Simulation summary

| Formula | Symmetry | Case | Functional | Remark | Result | expt. |
|---|---|---|---|---|---|---|
| tungsten molybdenum tin carbide W₂MoSnC₄ | P3m1, #156 | - | HSE12s+SOC | - | volume per atom 12.9 Å³/atom | - |
| manganese aluminum fluoride MnAlF₅ | Immm, #71 | - | CHGNet 0.3.0 (machine-learned potential) | - | minimum optical phonon frequency ω_min at the Γ point (imaginary modes negative) -51.17 cm⁻¹ | - |
| CrB-type YGe | Cmcm | +3.6% shear strain between [010] and [100] | DFT (PBEsol) | without LO-TO splitting | highest Γ-point phonon frequency 213 cm⁻¹ | - |
| lithium scandium iridium arsenide LiScIrAs | F4̄3m, #216 | - | WC | - | volume per atom 14.8 Å³/atom | - |
| copper zirconium phosphide Cu₂ZrP₂ | P3̄m1, #164 | - | PET-OMAD-S (machine-learned potential) | - | minimum optical phonon frequency ω_min at the Γ point (imaginary modes negative) 101.0 cm⁻¹ | - |
| magnesium ruthenium tin oxide MgRuSn₂O₆ | C2/m, #12 | - | r2SCAN meta-GGA | doubtful: it relaxed to a cell whose proportions differ from the given one's by over 8% | total magnetic moment per atom 0.01 μB per atom | - |
| AgPt3 | Pmmm | - | PET-MAD-S 1.6 (machine-learned potential) | - | formation energy per atom 0.01 eV atom⁻¹ | - |
| AsBiPSbTi₄ | P2/m, #10 | biaxially strained by +3% in the (001) plane | HSE06 hybrid DFT | - | volume per atom 19.4 Å³/atom | - |
| Pd8TeS | P-4 | -2.4% biaxial strain in the (001) plane, other dimensions held | r2SCAN meta-GGA | - | mean nearest-neighbor separation 2.396 Å; min. S–1NN distance 2.360 Å; d_max from S to its first coordination shell 2.408 Å | - |
| indium(II) telluride | P1̄, #2 | - | rVV10 | - | volume per atom 33.4 Å³/atom | InTe (Fm-3m): volume 29.22 Å³/atom (diffraction) |
| Pd₅Al intermetallic | P4/mmm, #123 | - | PET-OMAD-S (machine-learned potential) | - | formation energy per atom -0.40 eV atom⁻¹ | - |
| Al₂SSe₂ | Cm, #8 | - | r2SCAN meta-GGA | - | minimum optical phonon frequency ω_min at the Γ point (imaginary modes negative) 61.39 cm⁻¹; directionally averaged lattice thermal conductivity κL at 300 K 12.21 W/mK; lattice thermal conductivity (κxx + κyy + κzz)/3 at 300 K with one isotope per element 12.94 W/mK | - |
| zinc tin oxide ZnSn₃O₄ | Pmm2, #25 | - | r2SCAN+rVV10 | - | volume per atom 16.9 Å³/atom | - |
| beryllium peroxide | Pa3̄, #205 | - | DD-r2SCANH | - | calculated E_gap 7.82 eV | - |
| indium gallium phosphide In₅GaP₆ | P31m, #157 | - | DFT-LDA | - | calculated lowest direct bandgap 0.539 eV | - |
| CuAu-ordered AlAs₂Ga | - | - | GFN1-xTB (tight binding) | - | volume per atom 22.8 Å³/atom | - |
| BiHg₄P₂Rb | R3̄m, #166 | - | r2SCAN meta-GGA | - | minimum optical phonon frequency ω_min at the Γ point (imaginary modes negative) 19.76 cm⁻¹ | - |
| yttrium scandium indium nitride YSc₂InN₄ | Pmmm, #47 | biaxially strained by +0.75% in the (010) plane | vdW-DF-cx | - | calculated lowest direct bandgap 0.690 eV | - |
| Al2PSb | R3m | at 3 GPa | HSE06 hybrid DFT | - | calculated lowest direct bandgap 1.264 eV | - |
| lanthanum yttrium scandium oxide La₂YScO₆ | P6̄m2, #187 | - | r2SCAN meta-GGA | - | minimum optical phonon frequency ω_min at the Γ point (imaginary modes negative) 85.92 cm⁻¹; average high-frequency dielectric constant 3.536; n∞ (orientational average) 1.880; birefringence (ne − no) 0.238 | - |
| Ba₂Mg₂S₃Se | Pmm2, #25 | +1% uniaxial deformation along [001] | r2SCAN meta-GGA | - | volume per atom 26.4 Å³/atom | - |
| CdMgSSe | Pmm2, #25 | - | PET-OMat-S (machine-learned potential) | - | formation energy per atom -0.88 eV atom⁻¹ | - |
| indium gallium phosphide In₄GaP₅ | I4̄, #82 | -1.5% uniaxial deformation along [100] | HSE06 hybrid DFT | - | minimum optical phonon frequency ω_min at the Γ point (imaginary modes negative) 81.69 cm⁻¹ | - |
| strontium aluminum iron oxide Sr₂AlFeO₆ | Fm3̄m, #225 | - | HSE06 hybrid DFT | not the ground state; doubtful: the cell and its end members may not have kept one structure | ΔH_mix relative to SrFeO₃ (Pm3̄m) and SrAlO₃ (Pm3̄m) -44.94 meV per atom | - |
| CaSeTe₃Zn₃ | R3m, #160 | at 4 gigapascals | r2SCAN meta-GGA | without LO-TO splitting | highest Γ-point phonon frequency 259 cm⁻¹ | - |
| β-zirconium(IV) molybdate | - | - | LC-ωPBE | - | calculated E_gap 9.79 eV | - |
| triiron aluminide | Fm3̄m, #225 | biaxially strained by +2% in the (001) plane | HSE06 hybrid DFT | doubtful: the run may have ended in a false, metastable or unconverged electronic or spin state | minimum optical phonon frequency ω_min at the Γ point (imaginary modes negative) 173.9 cm⁻¹ | - |
| MgZnHg2O4 | P-1 | - | DD-r2SCANH | - | calculated E_gap 3.24 eV | - |
| FH₂K₃ | Immm, #71 | at 1.5 gigapascals | SG4 | - | calculated E_gap 3.77 eV | - |
| bismuth selenide Bi₄Se₃ | R3̄m, #166 | - | GFN1-xTB (tight binding) | - | volume per atom 27.7 Å³/atom | - |
| Al₂AsIn₃Sb₄ | R3m, #160 | - | HSE12 | - | calculated E_gap 0.54 eV | - |
| cadmium tin oxide Cd₂Sn₃O₈ | C2/m, #12 | - | DFT-LDA | doubtful | harmonic mean of the directional hole effective masses 2.534 m0 | - |